Formula	Space group	System	Method	Volume [Å³/atom]	measured
tetragonal WSiC2	#122	(001) in-plane biaxial strain of -1%	DFT (PBEsol)	11	-
hexagonal FeB3N4	#187	at a pressure of 0.5 GPa	PBE+D3(BJ)	10	-
orthorhombic ordered Mg0.5Zn0.5O	#26	uniaxial strain ε = +2% along [100]	rigid-ion Morse (force field)	12	-
wurtzite magnesium monoxide	-	uniaxial strain ε = -0.8% along [1-100]	PBE+D3(BJ)	12	unstrained MgO (Fm-3m): volume = 9.35 Å³/atom (300 K, diffraction)
AgCu4	C2/m	-1% biaxial strain in the (100) plane	EAM (force field)	13	-
monoclinic gallium aluminum antimonide GaAl2Sb3	#9	-	DFT (PBE)	30	-
orthorhombic titanium platinum silicide TiPtSi	#62	(010) in-plane biaxial strain of +1%	DFT (PBEsol)	15	-
cubic ZnPb3 intermetallic	#225	-	r2SCAN meta-GGA	28	-
Lu	P63/mmc	-	MACE-MPA-0 (machine-learned potential)	29	volume = 29.69 Å³/atom (diffraction)
rhombohedral Mg2TiGeO6	#146	-	RPBE	11	-
IrCoNiSi6	I4mm	-3% biaxial strain in the (001) plane	PET-MAD-S 1.6 (machine-learned potential)	13	-
cubic thorium monosilicide	#221	-	r2SCAN meta-GGA	24	ThSi (Pnma): volume = 24.08 Å³/atom (diffraction)
Ga2O3	Pbcn	+2.4% biaxial strain in the (001) plane	SevenNet-0 (machine-learned potential)	10	unstrained Ga2O3 (C2/m): volume = 10.44 Å³/atom (273 K, diffraction)
rhombohedral Ge4Si3	#160	(0001) in-plane biaxial strain of -2.4%	DFT (PBEsol)	21	-
orthorhombic ordered AlP0.25Sb0.75	#25	(001) in-plane biaxial strain of -1%	DFT (PBEsol)	27	-
orthorhombic Fe2CoPdNi4 intermetallic	#47	uniaxial strain ε = -2.25% along [010]	EAM (force field)	12	-
ThAs	Pm-3m	-	r2SCAN meta-GGA	24	ThAs (Fm-3m): volume = 26.62 Å³/atom (diffraction)
orthorhombic ordered Sn0.5Si0.5O2	#46	-	DFT-LDA	23	-
trigonal InAgB2C2	#164	-	DFT (PBEsol)	11	-
cubic ordered Ge0.5Si0.5	#225	-	CHGNet 0.3.0 (machine-learned potential)	18	-
gallium monoarsenide	-	uniaxial strain ε = -3% along [111]	bond-order (force field)	22	unstrained GaAs (F-43m): volume = 22.59 Å³/atom (diffraction)
trigonal Al3P2As	#156	(0001) in-plane biaxial strain of +0.8%	revPBE+D3(BJ)	21	-
hexagonal niobium rhenium sulfide NbReS4	#187	-	DFT-LDA	17	-
orthorhombic ordered Zr0.5Ti4.5Ge3	#38	at a pressure of 6 GPa	r2SCAN meta-GGA	16	-